compound  symmetry  measured  functional  cell volume per atom [A^3/atom]
cubic Rb2K2ZrPo4  #195  -  DFT-r2SCAN  47.5
tetragonal neodymium manganese tin silicide (NdMn2SnSi)  #107  -  DFT-r2SCAN  20.4
A-type Y2O3  -  Y2O3 (Ia-3): volume 14.87 Å³/atom (diffraction)  r²SCANh  13.5
trigonal Ta3CN  #156  -  DFT-r2SCAN  12.7
orthorhombic barium lanthanum gallium sulfide (Ba2LaGaS5)  #62  -  DFT-r2SCAN  26.2
Fe3O2F5  P21/c  -  r²SCAN+U  11.6
tetragonal ordered Tl4Ba0.5Ca0.5Te3  #87  -  r²SCAN+rVV10  33.4
trigonal YGeRuO6  #149  -  DFT-r2SCAN  11.9
cubic Cu-Ni-In compound Cu2NiIn  #225  -  DFT-r2SCAN  13.4
monoclinic ruthenium phosphide (Ru3P4)  #11  -  r²SCAN+rVV10  14.3
monoclinic CaSi2Sb  #13  -  DFT-r2SCAN  25.3
BaCoPtO4  P-1  -  r²SCAN+U  14.0
orthorhombic Ta6GeBi  #51  -  DFT-r2SCAN  19.5
Fe7GaAl4  P-3m1  -  DFT-r2SCAN  12.6
trigonal gallium titanium sulfide (Ga2TiS5)  #164  -  r²SCAN+rVV10  19.2
CrPS4  C2/m  CrPS4 (C2): volume 20.16 Å³/atom (diffraction)  r²SCAN+rVV10  20.2